According to PBE+rVV10L, MnGa4 in Im-3m has a net magnetic moment μ of 0.00 μB per atom.

In the lab, MnCoGa2 (Fm-3m) shows a saturation moment per atom of 0.335 μB (5 K, magnetometry). According to MS2, MnCoGa2 in P4/mmm has a net magnetic moment μ of 0.69 μB per atom.

At the DFT (r2SCAN) level, CrLi8O6 in P6_3cm, No. 185 shows a net magnetic moment μ of 0.13 μB per atom.

According to PBE+U, GdGeNi2 in P6_3/mmc, No. 194 has a net magnetic moment μ of 1.83 μB per atom.

At the DFT (PBE) level, CdCoO3 in P4/mmm, No. 123 (at 6 GPa) shows a net magnetic moment μ of 0.45 μB per atom.

When unstrained CoFe2O4 (spinel, Fd-3m) is measured, the saturation moment per atom is 0.529 μB (0 K). At the LAK level, CoFe2O4 in Fd-3m (+0.5% biaxial strain in the (001) plane) (remark: doubtful: the cell isn't fully relaxed) shows a net magnetic moment μ of 1.86 μB per atom.

At the DFT (PBEsol) level, AlLa2RuSe6 in P4/mmm, No. 123 shows a net magnetic moment μ of 0.14 μB per atom.

At the DFT (PBEsol) level, Br2Co2O5Sr3 in I4/mmm, No. 139 (remark: doubtful) shows a net magnetic moment μ of 0.32 μB per atom.

At the DFT (PBEsol) level, Fe2GeO4 in I-42m, No. 121 (remark: not the ground state) shows a net magnetic moment μ of 1.14 μB per atom.

According to DFT (r2SCAN), Ag2O4PbTi in I-4m2, No. 119 has a net magnetic moment μ of 0.02 μB per atom.

According to AM05, B2FeNi in Amm2, No. 38 (uniaxial [010] strain of +2%) has a net magnetic moment μ of 0.23 μB per atom.

According to r2SCAN+rVV10, HfO4V in Pmn2_1, No. 31 has a net magnetic moment μ of 0.17 μB per atom.